{"compound": "double perovskite La2MgTiO6", "method": "HSE06+D3", "εs": 27.3, "experimental value": "static permittivity = 27.6 (complex perovskite, at microwave frequency)"}
{"compound": "dolomite CaMg(CO3)2", "space_group": "R-3, No. 148", "method": "BLYP", "εs": 8.0, "experimental value": "static permittivity = 8 (dolomite)"}
{"compound": "rock-salt NaF", "space_group": "Fm-3m", "method": "r2SCANh", "εs": 4.6, "experimental value": "static permittivity = 5.1 (NaCl structure, single crystal, 298 K)"}
{"compound": "orthorhombic Bi2S3", "method": "PBE+D3", "εs": 67.6, "experimental value": "static permittivity = 100 (single crystal)"}
{"compound": "Dy3Ga5O12", "space_group": "Ia-3d", "method": "revPBE+D3", "εs": 13.5, "experimental value": "static permittivity = 12.15 (ceramic, at 14.6 GHz)"}
{"compound": "rutile ZnF2", "space_group": "P42/mnm", "method": "PBE0", "εs": 7.7}
{"compound": "B1 RbBr", "method": "r2SCAN0", "εs": 4.7, "experimental value": "static permittivity = 4.51 (4.2 K)"}
{"compound": "BaEr2ZnO5", "space_group": "Pnma, No. 62", "method": "LDA", "εs": 18.3, "experimental value": "static permittivity = 16.3 (ceramic, at 9.9 GHz)"}
{"compound": "wolframite-type NiWO4", "method": "r2SCAN+D3, with HSE06's ε∞", "εs": 14.8, "experimental value": "static permittivity = 13.6 (298 K, epsilon22 component, 5-500 kHz)"}
{"compound": "alpha-SnS", "method": "HSE06", "εs": 25.6, "experimental value": "static permittivity = 32 (orthorhombic, distorted NaCl)"}
{"compound": "calcite-type FeCO3", "method": "PBE+U", "εs": 8.8, "experimental value": "static permittivity = 6.78 (siderite, natural mineral)"}
{"compound": "Bi2Mo3O12", "space_group": "P21/c", "method": "r2SCANh", "εs": 23.8, "experimental value": "static permittivity = 19 (ceramic, at microwave frequency)"}